Ga₄InAs₅ in R3m was studied in GFN1-xTB (tight binding) (remark: without LO-TO splitting), where its highest-frequency Γ mode without LO–TO splitting equals 256 cm^-1.
Within PET-MAD-S 1.6 (machine-learned potential), 2H-GaAs (-1.5% uniaxial strain along [11-20]) (remark: without LO-TO splitting) is found to have a highest-frequency Γ mode without LO–TO splitting of 264 cm^-1. When GaAs (P63mc) is measured, the highest zone-centre phonon is 267 cm⁻¹ (nanostructure, Raman scattering at room temperature).
Within r2SCAN, AgSbS2 in R3m (remark: without LO-TO splitting) is found to have a highest-frequency Γ mode without LO–TO splitting of 318 cm^-1.
Within PBEsol, Mg₂GeZnO₄ in P4mm (remark: without LO-TO splitting) is found to have a highest-frequency Γ mode without LO–TO splitting of 564 cm^-1.